Formula; Space group; System; Functional; Mean atomic volume [Å^3/atom]; experiment
skutterudite NiSb3; -; -; SevenNet-0 (machine-learned potential); 24.6; -
Zr4GeO10; R-3m, No. 166; -; SevenNet-l3i5 (machine-learned potential); 11.0; -
AgCu2Ge; F-43m, No. 216; at p = 6 GPa; WC; 13.6; -
PbFe2ZrO6; R3, No. 146; uniaxially strained by +1% along [0001]; SevenNet-0 (machine-learned potential); 12.6; -
RuV2WO10; Pmn2_1, No. 31; under biaxial strain of +2% in the (001) plane; PBE; 16.1; -
moissanite-6H (silicon carbide); -; -; non-SCC DFTB (tight binding); 10.5; volume = 10.36 Å³/atom (6-layer polytype, diffraction)
RuCoSi4; P4/mmm, No. 123; at p = 8 GPa; PET-OMat-S (machine-learned potential); 13.4; -
TaNb2N3; C2/m, No. 12; at p = 5 GPa; PBE; 10.7; -
rock-salt CsF; Fm-3m; +1% biaxial strain in the (001) plane; PBEsol+D3; 26.2; unstrained CsF (Fm-3m): volume = 27.11 Å³/atom (diffraction)
Mg2SnSiO6; R3; -1.5% biaxial strain in the (0001) plane; rigid-ion Morse (force field); 10.1; -
weberite-type Y3TaO7; C222_1, No. 20; -; MACE-MPA-0 (machine-learned potential); 13.7; volume = 13.17 Å³/atom (diffraction)
Ti2NbN3; Immm; -; PBEsol; 9.7; -
NbSnS2Se2; P3m1, No. 156; -; rev-vdW-DF2; 22.0; -
IGZO; R3m, No. 160; uniaxially strained by +1.5% along [0001]; CHGNet 0.3.0 (machine-learned potential); 12.2; -
Zr2CN; P4/mmm, No. 123; -; PBE; 12.6; -
anatase hafnium oxide; -; -; PET-MAD-S 1.6 (machine-learned potential); 14.0; HfO2 (P21/c): volume = 11.53 Å³/atom (diffraction)
ordered Cd0.5Zn0.5S; Cm, No. 8; -; MACE-MPA-0 (machine-learned potential); 23.0; -
TiPtNi2Si4; Pm, No. 6; -; PBE; 14.0; -
strontium zirconate; Cmcm, No. 63; -; PET-OMat-S+D3(BJ) (machine-learned potential); 13.9; SrZrO3 (Pnma): volume = 13.79 Å³/atom (diffraction)
LuGa2AlS6; R3; -; SevenNet-l3i5+D3(BJ) (machine-learned potential); 19.0; -
Ga5P3As2; Imm2; -; PET-OMAD-S+D3(BJ) (machine-learned potential); 20.5; -
Na2TiMoO6; R3, No. 146; under biaxial strain of -3% in the (0001) plane; PET-OMAD-S (machine-learned potential); 10.9; -
2H-NbS2; P63/mmc; at 0.5 GPa; rev-vdW-DF2; 19.2; -
ordered AlP0.5As0.5; P3m1, No. 156; uniaxially strained by -2.4% along [0001]; GFN1-xTB (tight binding); 21.2; -
CoPd3Ni2; Amm2, No. 38; under biaxial strain of +2% in the (001) plane; MACE-MPA-0 (machine-learned potential); 13.7; -
rhombohedral graphite (C); R-3m; started as R-3m (form 1); LDA; 8.6; volume = 8.74 Å³/atom (diffraction)
HfTiO4; I-4m2; -; PBEsol; 12.5; -
LiMgAs; F-43m; +0.75% uniaxial strain along [001]; PBE; 20.0; -
CuPt-ordered Ga0.5Al0.5As; -; under biaxial strain of -1% in the (0001) plane; PBE; 23.3; -
TiOTe; P3m1, No. 156; -; MACE-MPA-0 (machine-learned potential); 19.7; -
CaCd2As2; P-3m1; -; PBE; 24.8; volume = 23.99 Å³/atom (diffraction)
ordered CdS0.5Se0.5; P-4m2, No. 115; under biaxial strain of +1.5% in the (110) plane; LDA; 26.1; -